Calculated properties

formula; space group; system; measured; functional; remark; highest zone-center phonon frequency [cm⁻¹]
C6H7NO3; P21/m; -; -; rVV10; without LO-TO splitting; 3168
CdRhTe; No. 216; -; -; SOGGA; without LO-TO splitting; 160
AuCd2InSe4; No. 121; -; -; AM05; without LO-TO splitting; 206
Ta3Ti4; I4/mmm; -; -; r2SCAN meta-GGA; "doubtful: it relaxed to a cell whose proportions differ from the given one's by over 8%; without LO-TO splitting"; 218
ordered HfS0.2Se1.8; No. 156; -; -; rVV10; without LO-TO splitting; 288
YAg2Ga2; No. 139; -; -; DFT (PBEsol); without LO-TO splitting; 195
CS2; No. 136; biaxially strained by +2.25% in the (001) plane; unstrained CS2 (Cmce): highest zone-centre phonon = 1530 cm⁻¹ (ATR infrared); DFT-LDA; without LO-TO splitting; 1534
Fe3Mn2Pt4Ni3; No. 10; -; -; PET-OMat-S (machine-learned potential); "not the ground state; without LO-TO splitting"; 257
CdHg4Se2Te3; C2/m; -; -; PET-MAD-S 1.6 (machine-learned potential); without LO-TO splitting; 131
YGaH6; Fm-3m; -; -; SevenNet-0 (machine-learned potential); without LO-TO splitting; 1938
Hg3ZnS2Se2; No. 35; -; -; PET-OMat-S+D3(BJ) (machine-learned potential); without LO-TO splitting; 277
C18H12Br4; P-1; -; -; rVV10; without LO-TO splitting; 3128
B2 CuTi; -; -; -; DFT (PBEsol); without LO-TO splitting; 206
Cd2GaBiO6; No. 146; -; -; vdW-DF2; without LO-TO splitting; 527
Sn3SeTe2; No. 164; uniaxial ε_[0001] = +1%, ε⊥ = 0; -; AM05; without LO-TO splitting; 141
MoW6Al; No. 166; -; -; HSE06 hybrid DFT; without LO-TO splitting; 322
Cu2RhCo4Ni; No. 123; -; -; MACE-MPA-0 (machine-learned potential); without LO-TO splitting; 234
MgRhCuZn; No. 47; -; -; SevenNet-l3i5 (machine-learned potential); without LO-TO splitting; 298
Cl; No. 64; pressure: 1.5 GPa; Cl (Cmce) at ambient pressure: highest zone-centre phonon = 539 cm⁻¹ (Raman spectroscopy); DFT-LDA; "doubtful: it relaxed to a cell whose proportions differ from the given one's by over 8%; without LO-TO splitting"; 449
Hf4GaSe8; No. 216; -; -; DFT (PBEsol); without LO-TO splitting; 240
IrRhNi2Al4; No. 166; -; -; PET-OMat-S (machine-learned potential); without LO-TO splitting; 330
Ga5AlP2Sb4; C2; -; -; PET-MAD-S 1.6 (machine-learned potential); without LO-TO splitting; 396
AgCu2; No. 63; -; -; DFT (PBEsol); without LO-TO splitting; 225
Ti2Au2C; No. 166; -; -; MACE-MPA-0 (machine-learned potential); without LO-TO splitting; 468